Calculated properties

Crystal; Space group; System; Functional; Remark; Result; experiment
HgMgS2; I-42d; -; HSE06; -; "calculated minimum vertical band gap 2.286 eV; directionally averaged hole effective mass (harmonic mean) 0.609 mₑ"; -
lithium azide (LiN3); C2/m; -; HSE06; -; calculated minimum vertical band gap 5.192 eV; -
Al2BNP2; Cm; -; HSE06; -; calculated minimum vertical band gap 1.059 eV; -
ZrMgTeO6; P312; +1% biaxial strain in the (11-20) plane; DD-RSH-CAM; -; calculated minimum vertical band gap 5.995 eV; -
SnSi3Ge6; Cm; +3.38% shear strain between [010] and [100]; CAM-B3LYP; -; "calculated minimum vertical band gap 3.419 eV; E_strain 4.035 meV per atom; shear stress σ_s 1.666 GPa"; -
CaMgO2; R-3m; -1.6% biaxial strain in the (0001) plane; PBEsol; -; calculated minimum vertical band gap 4.606 eV; -
Zr2La2O5Te2; I4/mmm; at 12 GPa; MS0; -; calculated minimum vertical band gap 0.835 eV; -
tetragonal PbTiO3; P4mm; -; PBEsol; doubtful: it relaxed to a cell whose proportions differ from the given one's by over 8%; calculated minimum vertical band gap 2.370 eV; -
ZnAgLiSiSe4; I-4; -; HSE06; -; calculated minimum vertical band gap 2.288 eV; -
KCs2I3; P-3m1; -; GW (G0W0@HSE06); -; calculated minimum vertical band gap 6.340 eV; -
Ba2ScTaO6; I4/m; on the lattice of Sr2ScTaO6; PBEsol0+SOC; -; calculated minimum vertical band gap 5.395 eV; unstrained Ba2ScTaO6 (Fm-3m): band gap 4.66 eV (powder, diffuse reflectance)
ZrKCs2OH5; I4mm; +0.5% uniaxial strain along [100]; HSE06; -; calculated minimum vertical band gap 3.759 eV; -
Al3Ga2N5; Imm2; -; v2-sregTM; -; calculated minimum vertical band gap 3.078 eV; Al3Ga2N5 (alloy, P63mc): band gap 5.0 eV (film, 10 K, band-edge photoluminescence peak)
CrLu2O6; I-42m; -; TASK; -; calculated minimum vertical band gap 2.746 eV; -
AlB2PAs2; Imm2; +2% uniaxial strain along [010]; evGW0@r2SCAN; -; calculated minimum vertical band gap 1.971 eV; -
Sr2CdO3; Immm; -; r2SCAN; -; calculated minimum vertical band gap 2.662 eV; -
chalcopyrite AgInS2; I-42d; -4.5% biaxial strain in the (001) plane; B3PW91; -; calculated minimum vertical band gap 1.721 eV; unstrained AgInS2 (tetragonal chalcopyrite, I-42d): band gap 1.87 eV
Al2SrC2; P-3m1; +0.5% biaxial strain in the (0001) plane; r2SCAN; -; calculated minimum vertical band gap 1.689 eV; -
zinc blende beryllium monosulfide; F-43m; at 4.5 GPa; HSE06; -; calculated minimum vertical band gap 6.946 eV; -
Lu2Ac2Te5S; Cm; -2.4% biaxial strain in the (010) plane; r2SCANh; -; calculated minimum vertical band gap 1.435 eV; -
GeBi2SeTe3; R3m; +1.2% biaxial strain in the (11-20) plane; HSE06; -; calculated minimum vertical band gap 0.306 eV; -
Pb4SSeTe2; R3m; -; HSE03; -; "calculated minimum vertical band gap 0.854 eV; directionally averaged hole effective mass (harmonic mean) 0.139 mₑ"; -
CsMg2Cd2As3; P4mm; -; M05-2X; -; calculated minimum vertical band gap 3.826 eV; -
diindium trioxide (In2O3); C2/m; -3% uniaxial strain along [100]; PBE0; -; "calculated minimum vertical band gap 2.966 eV; E_strain 3.300 meV per atom; σ_uniaxial (tensile > 0) -2.800 GPa"; unstrained In2O3 (Ia-3): band gap 2.6 eV